Calculated properties

Co4Ta3Ge4 in No. 71 by SevenNet-l3i5 (machine-learned potential) (remark: without LO-TO splitting) => top zone-centre optical mode 321 1/cm
SnSi5C6 in No. 115 by DFT (PBEsol) (remark: without LO-TO splitting) => top zone-centre optical mode 892 1/cm
IrCo3Au4Te8 in No. 166 by DFT (PBEsol) (remark: without LO-TO splitting) => top zone-centre optical mode 265 1/cm
GaAlIn2S4 in No. 1 by PET-OMAD-S (machine-learned potential) (remark: without LO-TO splitting) => top zone-centre optical mode 456 1/cm
Nb2Ti3V4 in P-3m1 by SevenNet-l3i5 (machine-learned potential) (remark: doubtful: it relaxed to a cell whose proportions differ from the given one's by over 8%; without LO-TO splitting) => top zone-centre optical mode 223 1/cm
BiGaPt2Zr2 in No. 122 by r2SCAN+D3(BJ)-ATM (remark: without LO-TO splitting) => top zone-centre optical mode 231 1/cm
CAl4Cl6O in No. 160 by rVV10 (remark: without LO-TO splitting) => top zone-centre optical mode 2038 1/cm
C6H18Cr2N12 in No. 148 by rVV10 (remark: without LO-TO splitting) => top zone-centre optical mode 3391 1/cm
FeNi4Zn2Sn in P4/mmm by MACE-MPA-0 (machine-learned potential) (remark: not the ground state; doubtful: it relaxed to a cell whose proportions differ from the given one's by over 8%; without LO-TO splitting) => top zone-centre optical mode 228 1/cm
MoSiC2 in No. 115, at 7.5 GPa by r2SCAN meta-GGA (remark: without LO-TO splitting) => top zone-centre optical mode 729 1/cm
Ti2MoAl in P4/mmm by WC (remark: without LO-TO splitting) => top zone-centre optical mode 316 1/cm
MgSn3 in Pm-3m by DFT-LDA (remark: without LO-TO splitting) => top zone-centre optical mode 154 1/cm
Ni5Co2Cu5 in No. 12 by PET-OMat-S (machine-learned potential) (remark: without LO-TO splitting) => top zone-centre optical mode 277 1/cm
Ga2CuCoSr in No. 123 by MACE-MPA-0 (machine-learned potential) (remark: without LO-TO splitting) => top zone-centre optical mode 327 1/cm
CuPt4Co3 in No. 123 by MACE-MPA-0 (machine-learned potential) (remark: without LO-TO splitting) => top zone-centre optical mode 224 1/cm
β-InSe in No. 194, +2% biaxial strain in the (0001) plane by r2SCAN+D3(BJ) (remark: without LO-TO splitting) => top zone-centre optical mode 221 1/cm [experiment: unstrained InSe (P63/mmc): highest zone-centre phonon 227 cm⁻¹ (micro-Raman at room temperature)]
Cr5Y3O12 in No. 230 by r2SCAN meta-GGA (remark: without LO-TO splitting) => top zone-centre optical mode 727 1/cm
C5H5Br5 in No. 14, at 8 GPa by rVV10 (remark: without LO-TO splitting) => top zone-centre optical mode 3098 1/cm
Ag2Au5Mg in No. 139 by PET-OMAD-S (machine-learned potential) (remark: without LO-TO splitting) => top zone-centre optical mode 228 1/cm
AlAgSe2O8 in No. 12 by SevenNet-0+D3(BJ) (machine-learned potential) (remark: without LO-TO splitting) => top zone-centre optical mode 917 1/cm
SnCuPd2 in No. 225, on the lattice of Ni2CuSn by r2SCAN meta-GGA (remark: without LO-TO splitting) => top zone-centre optical mode 261 1/cm
BiNaKFr in No. 164 by PET-MAD-S 1.6 (machine-learned potential) (remark: without LO-TO splitting) => top zone-centre optical mode 146 1/cm
Au4In2SbAs in No. 139 by PET-OMat-S (machine-learned potential) (remark: without LO-TO splitting) => top zone-centre optical mode 139 1/cm
Ga5AlSb3As3 in P3m1 by PET-OMAD-S (machine-learned potential) (remark: without LO-TO splitting) => top zone-centre optical mode 330 1/cm